Calculated properties

We ran r²SCAN on ScGaAl2N4 [P2/m] (using the ScInAl2N4 cell parameters) and found that its computed smallest direct gap is 2.183 eV.
When Na2BeGeSe3S [P1] ((001) plane strained biaxially by +1.5%, remaining dimensions unchanged) is calculated with HSE, the computed smallest direct gap is 3.155 eV.
When spinel magnesium scandium selenide [Fd-3m] is calculated with HSE, the computed smallest direct gap is 2.035 eV. In the lab, MgSc2Se4 (Fd-3m) shows a band gap of 2.3 eV (powder, optical absorption).
We ran vdW-DF2 on RbRhS2 [R3m] and found that its computed smallest direct gap is 1.104 eV.
We ran HSE on Ag2SnPbBr6 [Cm] ((001) plane strained biaxially by +2%, remaining dimensions unchanged) and found that its computed smallest direct gap is 3.745 eV.
When SrCa2SSe2 [Immm] is calculated with DD-RSH-CAM+SOC, the computed smallest direct gap is 4.218 eV.
When InGa5As6 [Pmm2] is calculated with HSE, the computed smallest direct gap is 1.080 eV.
When Ca2MgS3 [Immm] is calculated with GW (G0W0 from r²SCAN), the computed smallest direct gap is 5.203 eV.
When NaCa2AsO [P4/mmm] is calculated with PBEsol+D3(BJ), the computed smallest direct gap is 0.891 eV.
We ran HSE on WMo2Se2Te4 [P-6m2] ((0001)-plane biaxial strain: -4.5%) and found that its computed smallest direct gap is 1.395 eV.
We ran PBEsol+D3(BJ) on ZnIn2SnP4 [I-42m] and found that its computed smallest direct gap is 0.755 eV.
We ran r²SCAN+D3(BJ)-ATM on KYS2 [R-3m] ((11-20)-plane biaxial strain: -1%) and found that its computed smallest direct gap is 3.378 eV.
When wurtzite LiF [P63mc] is calculated with r²SCANh, the computed smallest direct gap is 9.630 eV. Measurements on LiF (Fm-3m) find a band gap of 13.6 eV (direct, at zone centre).
When ordered Ge0.2Si0.8 [C2/m] is calculated with PBE0, the computed smallest direct gap is 2.127 eV.
We ran HSE06+D3(BJ) on InGaS2Se [Cmc21] ([010] axis strained uniaxially by -1.5%) and found that its computed smallest direct gap is 2.539 eV, its energy relative to the unstrained cell is 0.726 meV/atom and its uniaxial stress, positive in tension is -0.732 GPa.
When Li3PSe3S [Cm] is calculated with PBEsol0, the computed smallest direct gap is 3.799 eV.
We ran r²SCAN on Y2Sc2AlN5 [R-3m] and found that its computed smallest direct gap is 1.583 eV.
When strontium carbide [C2/m] (using the CaC2 cell parameters) is calculated with DD-r²SCANH, the computed smallest direct gap is 4.193 eV.
When GeAs2Te4 [R-3m] ((0001)-plane biaxial strain: +1.2%) is calculated with evGW0@r²SCAN (remark: doubtful), the computed smallest direct gap is 0.459 eV.
We ran B3LYP on BaSr2CaO4 [Cmmm] (-1.6% biaxial strain in the (001) plane) and found that its computed smallest direct gap is 4.687 eV.
When CdSiN2 [I-42d] is calculated with DD-RSH-CAM, the computed smallest direct gap is 4.004 eV.
We ran LDA (VWN) on PoTeSe4 [P2/m] ([100], [010] shear strain component = +3.6%) (remark: doubtful: the gap is so narrow that the bands may be crossed or inverted) and found that its computed smallest direct gap is 0.090 eV.
When CsInW2O8 [P-3m1] (-1% biaxial strain in the (10-10) plane) is calculated with GLLB-SC, the computed smallest direct gap is 7.342 eV.
When silicon tetrachloride [I-43m] is calculated with MGGAC, the computed smallest direct gap is 7.503 eV.
When BaOBr [C2/m] is calculated with ωB97X, the computed smallest direct gap is 9.404 eV.
When CdMgSSe [P-4m2] is calculated with GW (G0W0 from r²SCAN), the computed smallest direct gap is 3.116 eV.
We ran HISS on BaZrN2 [P4/nmm] and found that its computed smallest direct gap is 2.630 eV. Experimentally, it has a smallest direct gap of 1.99 eV (298 K, diffuse reflectance).
When ScSbO4 [P21/c] is calculated with evGW0@r²SCAN, the computed smallest direct gap is 4.675 eV.
We ran HSE on Rb2TeO2F4 [I4/m] and found that its computed smallest direct gap is 5.416 eV.
We ran HSE on AuGaSe2 [I-42d] and found that its computed smallest direct gap is 0.277 eV.
When NaLiSe [P4/nmm] is calculated with HSE06@PBE, the computed smallest direct gap is 3.429 eV.
We ran HSE on Y2In2GaN5 [R-3m] ((10-10)-plane biaxial strain: -2.25%) and found that its computed smallest direct gap is 2.614 eV, its energy relative to the unstrained cell is 13.29 meV/atom and its mean in-plane stress, positive in tension is -8.008 GPa.